Computed values

Q: What does PBE+D3(BJ) give for InPS2Te2 (C2) (-3% biaxial strain in the (001) plane) (remark: doubtful)?
A: The hole effective mass m_h* harmonically averaged over directions is 0.305 m_e.

Q: What does DFT (PBEsol) give for hexagonal AlNTi₂ (P6₃/mmc) (-0.5% biaxial strain in the (10-10) plane)?
A: The atomic volume is 12.8 Å3/atom.

Q: What does PET-MAD-S 1.6 (machine-learned potential) give for ReO3-type O₃W (+3% uniaxial strain along [111], other dimensions held)?
A: The lowest Γ-point phonon frequency excluding acoustic modes (imaginary reported as negative) is -288.4 cm-1.

Task: estimate the DFT (PBE) result for trigonal AsINiPt (P3m1).
Answer: enthalpy of formation 0.01 eV per atom

Q: What does DFT (PBEsol) give for RbAgBr2 (P-3m1)?
A: The lowest Γ-point phonon frequency excluding acoustic modes (imaginary reported as negative) is 54.76 cm-1.

In the lab, Al (Fm-3m) shows a volume of 16.60 Å³/atom (diffraction).
Task: estimate the DFT-LDA result for hexagonal close-packed Al.
Answer: atomic volume 15.8 Å3/atom

Task: estimate the DFT (PBEsol) result for monoclinic MoSi₈W₃ (C2/m) (+0.75% uniaxial strain along [010]).
Answer: density of states within about 0.4 eV of the Fermi energy 0.124 states/eV per atom, strain energy 0.887 meV atom⁻¹ and uniaxial stress σ (positive in tension) 2.927 GPa

Task: estimate the DFT (PBEsol) result for orthorhombic AlAs₃In₂ (Imm2).
Answer: atomic volume 26.2 Å3/atom

Q: What does DFT (PBEsol) give for Y2SiGeO7 (Cm) (-3% uniaxial strain along [010]) (remark: doubtful)?
A: The hole effective mass m_h* harmonically averaged over directions is 2.456 m_e.

Q: What does DFT (PBE) give for NbRuCoAl (P4mm) (-2.4% biaxial strain in the (001) plane, other dimensions held)?
A: The density of states within about 0.2 eV of the Fermi energy is 0.767 states/eV per atom and the average v_F is 2.856 10⁵ m/s.

Task: estimate the PET-MAD-S 1.6 (machine-learned potential) result for orthorhombic Ge₂NiPt (Pmc2₁) (+2.4% biaxial strain in the (001) plane).
Answer: atomic volume 15.1 Å3/atom

Q: What does DFT (PBE) give for monoclinic AlBN₄Sc₂ (Pm) (remark: doubtful: it includes the strain energy of another functional's geometry)?
A: The enthalpy of formation is -1.13 eV per atom.

Task: estimate the revPBE result for rhombohedral Al₂GaO₆Sc (R3) (remark: doubtful).
Answer: hole effective mass m_h* harmonically averaged over directions 1.213 m_e

Q: What does DFT-LDA give for Sr2HfRuO6 (P4/mcc)?
A: The ρ is 7.397 g/cm^3, the ⟨d_NN⟩ is 2.096 Å, the unit-cell parameter a is 5.588 Å and the c lattice constant is 7.919 Å.

Task: estimate the DFT (PBEsol) result for monoclinic Ga₅InN₆ (Cm) (+1% biaxial strain in the (001) plane).
Answer: unit-cell parameter a 12.10 Å, lattice parameter b 3.265 Å, c lattice constant 7.651 Å, ρ 6.238 g/cm^3, ⟨d_NN⟩ 1.961 Å and minimum first-shell distance around N 1.919 Å

Q: What does PBE0 give for Sn3As4 (P-43m)?
A: The computed lowest direct band-gap energy E_dir is 1.744 eV.

Task: estimate the PET-OMat-S (machine-learned potential) result for trigonal CHfW (P3m1).
Answer: incompressibility 219 GPa

Measurements on N4Si3 (β, P63) find a formation enthalpy of -827.8 kJ/mol.
Q: What does DFT-LDA give for willemite-II N₄Si₃?
A: The enthalpy of formation is -1.41 eV per atom.

Task: estimate the revPBE result for Ba2Mn3As2O2 (I-4m2).
Answer: net spin moment 0.49 μ_B/atom

Task: estimate the DFT (PBEsol) result for cubic spinel In₂O₄Zn.
Answer: computed lowest direct band-gap energy E_dir 1.278 eV

Q: What does DFT (PBEsol) give for orthorhombic AgH₂NaO₂ (Pma2) (+2.4% biaxial strain in the (010) plane, other dimensions held)?
A: The strain energy is 1.983 meV atom⁻¹ and the mean biaxial stress (tension positive) is 1.583 GPa.

Q: What does r2SCAN+rVV10 give for orthorhombic O₄SiTi (Cmmm) (remark: doubtful: it includes the strain energy of another functional's geometry)?
A: The enthalpy of formation is -3.13 eV per atom.

Q: What does rev-vdW-DF2 give for orthorhombic Al₃B₅N₈ (Imm2)?
A: The atomic volume is 10.2 Å3/atom.

Q: What does PW91 give for rhombohedral CSiV₂ (R3̄m) (+2.25% biaxial strain in the (0001) plane)?
A: The average v_F is 2.922 10⁵ m/s.